Calculated properties

Q: What does MS2 give for hexagonal LiBaBi [P63/mmc, hexagonal]?
A: The volume is 32.9 Å³/atom.

Task: estimate the PBE result for pyrite-type OsS2 [Pa-3].
Answer: volume 15.2 Å³/atom
In experiments on it, the volume is 14.79 Å³/atom (diffraction).

Q: What does PET-OMat-S (machine-learned potential) give for rock-salt magnesium selenide [Fm-3m, cubic]?
A: The volume is 20.9 Å³/atom.

Task: estimate the PET-OMAD-S (machine-learned potential) result for cubic TiPdSi [F-43m, cubic].
Answer: volume 16.4 Å³/atom

Task: estimate the TPSS result for B1 barium monotelluride.
Answer: volume 44.0 Å³/atom
When it is measured, the volume is 42.62 Å³/atom (diffraction).

Task: estimate the SevenNet-0 (machine-learned potential) result for trigonal In3NP2 [P3m1, trigonal].
Answer: volume 22.6 Å³/atom

Q: What does PBEsol give for orthorhombic SiTiC [Cmmm, orthorhombic]?
A: The volume is 11.5 Å³/atom.

Task: estimate the PBE result for hcp Cd [P63/mmc].
Answer: volume 22.4 Å³/atom
In the lab, it shows a volume of 21.59 Å³/atom (diffraction).

Q: What does PBEsol give for L12 LaPd3?
A: The volume is 17.9 Å³/atom.
As measured, it has a volume of 18.89 Å³/atom (diffraction).

Task: estimate the PBE result for BN [F-43m] (at 16 GPa).
Answer: volume 5.7 Å³/atom
Measurements on BN (F-43m) at ambient pressure find a volume of 5.91 Å³/atom (diffraction).

Task: estimate the GFN1-xTB (tight binding) result for zinc-blende AlP [F-43m] (-1% uniaxial strain along [111]).
Answer: volume 21.4 Å³/atom

Task: estimate the SevenNet-0 (machine-learned potential) result for tetragonal TiAgCuAl [P4mm, tetragonal] (remark: doubtful: it relaxed to a cell whose proportions differ from the given one's by over 8%).
Answer: volume 14.9 Å³/atom

Task: estimate the LDA result for ZnTe (zinc telluride).
Answer: volume 27.1 Å³/atom
In the lab, it shows a volume of 28.22 Å³/atom (diffraction).

Task: estimate the PBEsol result for cubic BaF2 [Fm-3m].
Answer: volume 19.5 Å³/atom
In the lab, it shows a volume of 19.86 Å³/atom (diffraction).

Q: What does LDA give for rhombohedral TlBiS2 (thallium bismuth disulfide) [R-3m, rhombohedral]?
A: The volume is 25.7 Å³/atom.
As measured, it has a volume of 26.59 Å³/atom (295 K, diffraction).

Q: What does PBEsol give for Pb2SnS2Se [P-3m1]?
A: The volume is 25.9 Å³/atom.

Q: What does PBEsol give for cubic HfAu2In [Fm-3m, cubic]?
A: The volume is 18.7 Å³/atom.
Experiment gives HfAu2In (Fm-3m) a volume of 17.28 Å³/atom (diffraction).

Task: estimate the PBE+U result for trigonal MgZn2O3 [P3m1, trigonal] (+0.5% uniaxial strain along [0001]).
Answer: volume 11.6 Å³/atom

Task: estimate the PBEsol result for B1 lithium chloride.
Answer: volume 16.2 Å³/atom
Measurements on it find a volume of 17.00 Å³/atom (diffraction).

Task: estimate the PBEsol result for Pd2AuSbSn [P3m1].
Answer: volume 19.4 Å³/atom

Q: What does r2SCAN give for Mg4SiGe [P4/mmm]?
A: The volume is 21.3 Å³/atom.

Q: What does MS2 give for AlBN2 [P-4m2]?
A: The volume is 8.1 Å³/atom.

Q: What does PET-OMAD-S (machine-learned potential) give for tetragonal Al2AsP [P-4m2, tetragonal] (1 + 1 superlattice)?
A: The volume is 21.6 Å³/atom.

Task: estimate the PBE+D3 result for zinc-blende GaAs [F-43m] (at 2 GPa).
Answer: volume 22.5 Å³/atom
When GaAs (F-43m) at ambient pressure is measured, the volume is 22.59 Å³/atom (diffraction).

Q: What does SevenNet-0 (machine-learned potential) give for hexagonal NbMoHfC [P-6m2, hexagonal]?
A: The volume is 15.7 Å³/atom.

Q: What does PET-OMAD-S (machine-learned potential) give for rock-salt calcium monoselenide (at 6 GPa)?
A: The volume is 22.9 Å³/atom.

Task: estimate the PET-MAD-S 1.6 (machine-learned potential) result for orthorhombic ScGe (scandium monogermanide) [Cmcm, orthorhombic].
Answer: volume 19.1 Å³/atom

Task: estimate the PET-OMat-S (machine-learned potential) result for rock-salt LaSe [Fm-3m] (+1% biaxial strain in the (001) plane).
Answer: volume 28.9 Å³/atom
In the lab, unstrained LaSe (Fm-3m) shows a volume of 27.60 Å³/atom (diffraction).

Q: What does PBEsol give for Mg2Si [Fm-3m] (+2% uniaxial strain along [111])?
A: The volume is 21.4 Å³/atom.
Measurements on unstrained Mg2Si (Fm-3m) find a volume of 21.22 Å³/atom (diffraction).

Q: What does LDA give for antifluorite dimagnesium stannide [Fm-3m, cubic]?
A: The volume is 25.0 Å³/atom.
Experimentally, it has a volume of 25.80 Å³/atom (diffraction).

Task: estimate the LDA result for BaAuSb [P63/mmc].
Answer: volume 29.2 Å³/atom
Experiment gives it a volume of 30.26 Å³/atom (293 K, diffraction).

Task: estimate the PBEsol result for rock-salt ScSe [Fm-3m].
Answer: volume 19.6 Å³/atom
As measured, it has a volume of 20.09 Å³/atom (diffraction).